{"formula": "antifluorite lithium selenide", "sg": "Fm-3m", "xc": "PBEsol on HSE06 bands + spin-orbit coupling", "electron mobility at 300 K (mean over directions) [cm²/(V s)]": 118.0, "electron mobility at 300 K (along the stress) [cm²/(V s)]": 118.0, "electron mobility at 300 K (across the stress, on average) [cm²/(V s)]": 118.0, "hole mobility at 300 K (mean over directions) [cm²/(V s)]": 29.01, "hole mobility at 300 K (along the stress) [cm²/(V s)]": 29.01, "hole mobility at 300 K (across the stress, on average) [cm²/(V s)]": 29.01}
{"formula": "zinc-blende aluminum phosphide", "sg": "F-43m", "case": "under 6 GPa pressure", "experimental value": "AlP (F-43m) at ambient pressure: electron mobility 80 cm²/(V s) (295 K, Hall mobility)", "xc": "PBEsol on HSE06 bands + spin-orbit coupling", "electron mobility at 300 K (mean over directions) [cm²/(V s)]": 618.5, "hole mobility at 300 K (mean over directions) [cm²/(V s)]": 100.6}
{"formula": "zinc silicon nitride (ZnSiN₂)", "sg": "R-3m", "xc": "PBEsol on HSE06 bands + spin-orbit coupling", "remark": "doubtful", "electron mobility at 300 K (mean over directions) [cm²/(V s)]": 141.1, "electron mobility at 300 K (in the basal plane) [cm²/(V s)]": 136.6, "electron mobility at 300 K (along c) [cm²/(V s)]": 149.9, "electron mobility at 300 K (along the stress) [cm²/(V s)]": 136.6, "electron mobility at 300 K (across the stress, on average) [cm²/(V s)]": 143.3}
{"formula": "wurtzite aluminum antimonide", "experimental value": "AlSb (F-43m): hole mobility 0.042 m²/(V s) (300 K, pure), hole mobility 450 cm²/(V s) (8.9e+14 carriers per cm³, 295 K, Hall mobility, room-temperature Hall measurement); AlSb (cubic, F-43m): electron mobility 200 cm²/(V s) (300 K), hole mobility 400 cm²/(V s); AlSb (phase not stated): electron mobility 0.02 m²/(V s) (293 K, not accurately determined)", "xc": "PBEsol on HSE06 bands + spin-orbit coupling", "electron mobility at 300 K (mean over directions) [cm²/(V s)]": 391.5, "electron mobility at 300 K (in the basal plane) [cm²/(V s)]": 505.9, "electron mobility at 300 K (along c) [cm²/(V s)]": 162.7, "hole mobility at 300 K (mean over directions) [cm²/(V s)]": 789.7, "hole mobility at 300 K (in the basal plane) [cm²/(V s)]": 1001, "hole mobility at 300 K (along c) [cm²/(V s)]": 367.4}
{"formula": "scandium aluminum nitride (ScAlN₂)", "sg": "R3m", "case": "under uniaxial strain of +0.8% in the [1-100] direction", "xc": "PBEsol on HSE06 bands + spin-orbit coupling", "electron mobility at 300 K (mean over directions) [cm²/(V s)]": 39.05, "electron mobility at 300 K (along the stress) [cm²/(V s)]": 27.19, "electron mobility at 300 K (across the stress, on average) [cm²/(V s)]": 44.99}
{"formula": "boron nitride (BN)", "sg": "P-6m2", "case": "under 6 GPa pressure", "experimental value": "BN (F-43m) at ambient pressure: electron mobility 825 cm²/(V s) (295 K, Hall mobility, Hall effect); BN (cubic, F-43m): hole mobility 500 cm²/(V s) (5e+18 carriers per cm³, Hall mobility, p-type), hole mobility 500 cm²/(V s) (300 K, p-type, acceptor concentration 5e18 cm-3); BN (cubic, F-43m) at ambient pressure: electron mobility 200 cm²/(V s) (300 K), hole mobility 500 cm²/(V s) (300 K); BN (zincblende, F-43m): electron mobility 200 cm²/(V s) (n-type, highest achieved, donor density 6e16 cm-3)", "xc": "PBEsol on HSE06 bands + spin-orbit coupling", "electron mobility at 300 K (mean over directions) [cm²/(V s)]": 96.52, "electron mobility at 300 K (in the basal plane) [cm²/(V s)]": 126.0, "electron mobility at 300 K (along c) [cm²/(V s)]": 37.65, "hole mobility at 300 K (mean over directions) [cm²/(V s)]": 68.61, "hole mobility at 300 K (in the basal plane) [cm²/(V s)]": 94.09, "hole mobility at 300 K (along c) [cm²/(V s)]": 17.67}
{"formula": "SeTeZn₂", "sg": "P-4m2", "case": "under biaxial strain of -3.6% in the (001) plane", "xc": "PBEsol on HSE06 bands + spin-orbit coupling", "electron mobility at 300 K (mean over directions) [cm²/(V s)]": 898.6, "electron mobility at 300 K (in the strained plane, on average) [cm²/(V s)]": 875.9, "electron mobility at 300 K (normal to the strained plane) [cm²/(V s)]": 943.9, "hole mobility at 300 K (mean over directions) [cm²/(V s)]": 270.5, "hole mobility at 300 K (in the strained plane, on average) [cm²/(V s)]": 320.3, "hole mobility at 300 K (normal to the strained plane) [cm²/(V s)]": 170.9}
{"formula": "zinc-blende ZnTe", "case": "under biaxial strain of +0.8% in the (001) plane", "experimental value": "ZnTe (F-43m): hole mobility 0.01 m²/(V s) (300 K, p-type); unstrained ZnTe (zincblende, F-43m): electron mobility 340 cm²/(V s) (300 K)", "xc": "PBEsol on HSE06 bands + spin-orbit coupling", "electron mobility at 300 K (mean over directions) [cm²/(V s)]": 1419, "electron mobility at 300 K (in the strained plane, on average) [cm²/(V s)]": 1418, "electron mobility at 300 K (normal to the strained plane) [cm²/(V s)]": 1421, "hole mobility at 300 K (mean over directions) [cm²/(V s)]": 177.3, "hole mobility at 300 K (in the strained plane, on average) [cm²/(V s)]": 164.4, "hole mobility at 300 K (normal to the strained plane) [cm²/(V s)]": 203.0}
{"formula": "zirconium platinum germanide (ZrPtGe)", "sg": "F-43m", "case": "under uniaxial strain of -3% in the [110] direction", "xc": "PBEsol on HSE06 bands + spin-orbit coupling", "electron mobility at 300 K (mean over directions) [cm²/(V s)]": 60.55, "electron mobility at 300 K (along the stress) [cm²/(V s)]": 50.99, "electron mobility at 300 K (across the stress, on average) [cm²/(V s)]": 65.32, "hole mobility at 300 K (mean over directions) [cm²/(V s)]": 361.5, "hole mobility at 300 K (along the stress) [cm²/(V s)]": 598.6, "hole mobility at 300 K (across the stress, on average) [cm²/(V s)]": 242.9}
{"formula": "2H-silicon carbide", "sg": "P6₃mc", "experimental value": "SiC (4-layer polytype, P63mc): electron mobility 900 cm²/(V s) (300 K, handbook's upper value for pure samples), hole mobility 120 cm²/(V s) (300 K, handbook's upper value for pure samples); SiC (4H, P63mc): electron mobility 0.1 m²/(V s) (along c); SiC (6H, P63mc): electron mobility 400 cm²/(V s) (in the basal plane, donor doping 1e16 cm-3)", "xc": "PBEsol on HSE06 bands + spin-orbit coupling", "electron mobility at 300 K (mean over directions) [cm²/(V s)]": 1587, "electron mobility at 300 K (in the basal plane) [cm²/(V s)]": 1303, "electron mobility at 300 K (along c) [cm²/(V s)]": 2154, "electron mobility at 300 K (in the strained plane, on average) [cm²/(V s)]": 1729, "electron mobility at 300 K (normal to the strained plane) [cm²/(V s)]": 1303, "hole mobility at 300 K (mean over directions) [cm²/(V s)]": 133.3}
{"formula": "rock-salt calcium selenide", "sg": "Fm-3m", "xc": "PBEsol on HSE06 bands + spin-orbit coupling", "electron mobility at 300 K (mean over directions) [cm²/(V s)]": 75.32, "hole mobility at 300 K (mean over directions) [cm²/(V s)]": 45.13}
{"formula": "SiO2", "sg": "I41/amd", "experimental value": "SiO2 (amorphous): electron mobility 20 cm²/(V s) (300 K, lattice mobility); SiO2 (amorphous, fused quartz): electron mobility 20.2 cm²/(V s) (300 K, drift mobility, low-field)", "xc": "PBEsol on HSE06 bands + spin-orbit coupling", "remark": "doubtful", "electron mobility at 300 K (mean over directions) [cm²/(V s)]": 445.8, "electron mobility at 300 K (in the basal plane) [cm²/(V s)]": 439.4, "electron mobility at 300 K (along c) [cm²/(V s)]": 458.5}
{"formula": "GaAlN2", "sg": "R3m", "case": "+1.6% biaxial strain in the (0001) plane", "experimental value": "Al0.5Ga0.5N (alloy, P63mc): electron mobility 74 cm²/(V s) (film, 4.4e+18 carriers per cm³, n-type, Si-In co-doped); Al0.5Ga0.5N (alloy, wurtzite, P63mc): hole mobility 2.7 cm²/(V s) (film, 2.2e+17 carriers per cm³, p-type, Mg-doped, on AlN/sapphire template)", "xc": "PBEsol on HSE06 bands + spin-orbit coupling", "electron mobility at 300 K (mean over directions) [cm²/(V s)]": 1414, "electron mobility at 300 K (in the strained plane, on average) [cm²/(V s)]": 1475, "electron mobility at 300 K (normal to the strained plane) [cm²/(V s)]": 1293, "hole mobility at 300 K (mean over directions) [cm²/(V s)]": 47.95, "hole mobility at 300 K (in the strained plane, on average) [cm²/(V s)]": 40.16, "hole mobility at 300 K (normal to the strained plane) [cm²/(V s)]": 63.55}
{"formula": "AlBP₂", "sg": "P3m1", "case": "under uniaxial strain of -1.5% in the [1-100] direction", "xc": "PBEsol on HSE06 bands + spin-orbit coupling", "electron mobility at 300 K (mean over directions) [cm²/(V s)]": 880.3, "electron mobility at 300 K (along the stress) [cm²/(V s)]": 474.6, "electron mobility at 300 K (across the stress, on average) [cm²/(V s)]": 1083, "hole mobility at 300 K (mean over directions) [cm²/(V s)]": 405.5, "hole mobility at 300 K (along the stress) [cm²/(V s)]": 775.7, "hole mobility at 300 K (across the stress, on average) [cm²/(V s)]": 220.5}
{"formula": "magnesium zinc oxide (MgZnO₂)", "sg": "R3m", "case": "under biaxial strain of +1.5% in the (0001) plane", "xc": "PBEsol on HSE06 bands + spin-orbit coupling", "electron mobility at 300 K (mean over directions) [cm²/(V s)]": 212.4, "electron mobility at 300 K (in the strained plane, on average) [cm²/(V s)]": 217.5, "electron mobility at 300 K (normal to the strained plane) [cm²/(V s)]": 202.1}
{"formula": "wurtzite magnesium selenide", "xc": "PBEsol on HSE06 bands + spin-orbit coupling", "electron mobility at 300 K (mean over directions) [cm²/(V s)]": 280.6, "electron mobility at 300 K (in the basal plane) [cm²/(V s)]": 293.2, "electron mobility at 300 K (along c) [cm²/(V s)]": 255.3, "hole mobility at 300 K (mean over directions) [cm²/(V s)]": 19.03, "hole mobility at 300 K (in the basal plane) [cm²/(V s)]": 11.75, "hole mobility at 300 K (along c) [cm²/(V s)]": 33.60}
{"formula": "hexagonal Li3P", "sg": "P63/mmc", "case": "+1.5% biaxial strain in the (11-20) plane", "xc": "PBEsol on HSE06 bands + spin-orbit coupling", "electron mobility at 300 K (mean over directions) [cm²/(V s)]": 223.5, "electron mobility at 300 K (in the strained plane, on average) [cm²/(V s)]": 230.9, "electron mobility at 300 K (normal to the strained plane) [cm²/(V s)]": 208.6, "hole mobility at 300 K (mean over directions) [cm²/(V s)]": 55.06, "hole mobility at 300 K (in the strained plane, on average) [cm²/(V s)]": 30.95, "hole mobility at 300 K (normal to the strained plane) [cm²/(V s)]": 103.3}
{"formula": "α-MgH2", "sg": "P42/mnm", "case": "-0.5% uniaxial strain along [110]", "xc": "PBEsol on HSE06 bands + spin-orbit coupling", "electron mobility at 300 K (mean over directions) [cm²/(V s)]": 220.2, "electron mobility at 300 K (along the stress) [cm²/(V s)]": 173.1, "electron mobility at 300 K (across the stress, on average) [cm²/(V s)]": 243.7}
{"formula": "C₂GeSi", "sg": "R3m", "case": "under biaxial strain of +0.8% in the (0001) plane", "xc": "PBEsol on HSE06 bands + spin-orbit coupling", "remark": "doubtful", "electron mobility at 300 K (mean over directions) [cm²/(V s)]": 750.9, "electron mobility at 300 K (in the strained plane, on average) [cm²/(V s)]": 660.7, "electron mobility at 300 K (normal to the strained plane) [cm²/(V s)]": 931.1, "hole mobility at 300 K (mean over directions) [cm²/(V s)]": 313.0, "hole mobility at 300 K (in the strained plane, on average) [cm²/(V s)]": 443.0, "hole mobility at 300 K (normal to the strained plane) [cm²/(V s)]": 53.17}
{"formula": "antifluorite sodium telluride", "xc": "PBEsol on HSE06 bands + spin-orbit coupling", "electron mobility at 300 K (mean over directions) [cm²/(V s)]": 133.3}
{"formula": "hafnium platinum silicide (HfPtSi)", "sg": "F-43m", "xc": "PBEsol on HSE06 bands + spin-orbit coupling", "electron mobility at 300 K (mean over directions) [cm²/(V s)]": 57.38, "electron mobility at 300 K (in the strained plane, on average) [cm²/(V s)]": 57.38, "electron mobility at 300 K (normal to the strained plane) [cm²/(V s)]": 57.38, "hole mobility at 300 K (mean over directions) [cm²/(V s)]": 125.9, "hole mobility at 300 K (in the strained plane, on average) [cm²/(V s)]": 125.9, "hole mobility at 300 K (normal to the strained plane) [cm²/(V s)]": 125.9}
{"formula": "magnesium germanium nitride (MgGeN₂)", "sg": "R-3m", "xc": "PBEsol on HSE06 bands + spin-orbit coupling", "electron mobility at 300 K (mean over directions) [cm²/(V s)]": 396.0, "electron mobility at 300 K (in the basal plane) [cm²/(V s)]": 442.7, "electron mobility at 300 K (along c) [cm²/(V s)]": 302.7, "electron mobility at 300 K (along the stress) [cm²/(V s)]": 302.7, "electron mobility at 300 K (across the stress, on average) [cm²/(V s)]": 442.7, "hole mobility at 300 K (mean over directions) [cm²/(V s)]": 71.59}
{"formula": "AlBNP", "sg": "P3m1", "case": "under uniaxial strain of +0.5% in the [11-20] direction", "xc": "PBEsol on HSE06 bands + spin-orbit coupling", "electron mobility at 300 K (mean over directions) [cm²/(V s)]": 340.9, "electron mobility at 300 K (along the stress) [cm²/(V s)]": 276.8, "electron mobility at 300 K (across the stress, on average) [cm²/(V s)]": 372.9, "hole mobility at 300 K (mean over directions) [cm²/(V s)]": 214.4, "hole mobility at 300 K (along the stress) [cm²/(V s)]": 206.4, "hole mobility at 300 K (across the stress, on average) [cm²/(V s)]": 218.3}
{"formula": "rock-salt strontium selenide", "case": "under 2 GPa pressure", "xc": "PBEsol on HSE06 bands + spin-orbit coupling", "electron mobility at 300 K (mean over directions) [cm²/(V s)]": 62.03, "hole mobility at 300 K (mean over directions) [cm²/(V s)]": 34.04}
{"formula": "zinc-blende boron phosphide", "case": "under biaxial strain of -3% in the (001) plane", "experimental value": "unstrained BP (sphalerite, low-temperature, F-43m): hole mobility 70 cm²/(V s) (298 K); unstrained BP (zincblende, F-43m): electron mobility 40 cm²/(V s) (300 K, approximate)", "xc": "PBEsol on HSE06 bands + spin-orbit coupling", "electron mobility at 300 K (mean over directions) [cm²/(V s)]": 1606, "electron mobility at 300 K (in the strained plane, on average) [cm²/(V s)]": 1285, "electron mobility at 300 K (normal to the strained plane) [cm²/(V s)]": 2248, "hole mobility at 300 K (mean over directions) [cm²/(V s)]": 1874, "hole mobility at 300 K (in the strained plane, on average) [cm²/(V s)]": 1543, "hole mobility at 300 K (normal to the strained plane) [cm²/(V s)]": 2537}
{"formula": "BInPSb", "sg": "R3m", "case": "under biaxial strain of -1.5% in the (0001) plane", "xc": "PBEsol on HSE06 bands + spin-orbit coupling", "electron mobility at 300 K (mean over directions) [cm²/(V s)]": 259.3, "electron mobility at 300 K (in the strained plane, on average) [cm²/(V s)]": 213.3, "electron mobility at 300 K (normal to the strained plane) [cm²/(V s)]": 351.3, "hole mobility at 300 K (mean over directions) [cm²/(V s)]": 903.1, "hole mobility at 300 K (in the strained plane, on average) [cm²/(V s)]": 1182, "hole mobility at 300 K (normal to the strained plane) [cm²/(V s)]": 345.3}
{"formula": "cubic boron arsenide", "sg": "F-43m", "xc": "PBEsol on HSE06 bands + spin-orbit coupling", "electron mobility at 300 K (mean over directions) [cm²/(V s)]": 1358, "hole mobility at 300 K (mean over directions) [cm²/(V s)]": 2146}
{"formula": "Cd₂STe", "sg": "P-4m2", "case": "under biaxial strain of +1.5% in the (001) plane", "xc": "PBEsol on HSE06 bands + spin-orbit coupling", "electron mobility at 300 K (mean over directions) [cm²/(V s)]": 662.9, "electron mobility at 300 K (in the strained plane, on average) [cm²/(V s)]": 658.5, "electron mobility at 300 K (normal to the strained plane) [cm²/(V s)]": 671.7, "hole mobility at 300 K (mean over directions) [cm²/(V s)]": 89.23, "hole mobility at 300 K (in the strained plane, on average) [cm²/(V s)]": 109.7, "hole mobility at 300 K (normal to the strained plane) [cm²/(V s)]": 48.34}
{"formula": "rock-salt magnesium oxide", "case": "under biaxial strain of -0.5% in the (001) plane", "experimental value": "unstrained MgO (Fm-3m): electron mobility 10 cm²/(V s)", "xc": "PBEsol on HSE06 bands + spin-orbit coupling", "electron mobility at 300 K (mean over directions) [cm²/(V s)]": 295.0, "electron mobility at 300 K (in the strained plane, on average) [cm²/(V s)]": 294.5, "electron mobility at 300 K (normal to the strained plane) [cm²/(V s)]": 295.9}
{"formula": "berndtite (tin disulfide)", "sg": "P-3m1", "experimental value": "electron mobility 50 cm²/(V s) (single crystal), electron mobility 18 cm²/(V s) (Hall mobility, n-type)", "xc": "PBEsol on HSE06 bands + spin-orbit coupling", "electron mobility at 300 K (mean over directions) [cm²/(V s)]": 74.24, "electron mobility at 300 K (in the basal plane) [cm²/(V s)]": 78.70, "electron mobility at 300 K (along c) [cm²/(V s)]": 65.33, "electron mobility at 300 K (along the stress) [cm²/(V s)]": 78.70, "electron mobility at 300 K (across the stress, on average) [cm²/(V s)]": 72.01, "hole mobility at 300 K (mean over directions) [cm²/(V s)]": 17.50}
{"formula": "gallium aluminum phosphide (GaAlP₂)", "sg": "P3m1", "case": "under biaxial strain of +2% in the (0001) plane", "xc": "PBEsol on HSE06 bands + spin-orbit coupling", "electron mobility at 300 K (mean over directions) [cm²/(V s)]": 1277, "electron mobility at 300 K (in the strained plane, on average) [cm²/(V s)]": 1662, "electron mobility at 300 K (normal to the strained plane) [cm²/(V s)]": 506.3, "hole mobility at 300 K (mean over directions) [cm²/(V s)]": 143.0, "hole mobility at 300 K (in the strained plane, on average) [cm²/(V s)]": 115.4, "hole mobility at 300 K (normal to the strained plane) [cm²/(V s)]": 198.2}
{"formula": "scandium indium aluminum nitride (ScInAlN₃)", "sg": "P3m1", "case": "under uniaxial strain of +2% in the [0001] direction", "xc": "PBEsol on HSE06 bands + spin-orbit coupling", "electron mobility at 300 K (mean over directions) [cm²/(V s)]": 181.7, "electron mobility at 300 K (along the stress) [cm²/(V s)]": 176.8, "electron mobility at 300 K (across the stress, on average) [cm²/(V s)]": 184.1, "hole mobility at 300 K (mean over directions) [cm²/(V s)]": 57.33, "hole mobility at 300 K (along the stress) [cm²/(V s)]": 39.93, "hole mobility at 300 K (across the stress, on average) [cm²/(V s)]": 66.02}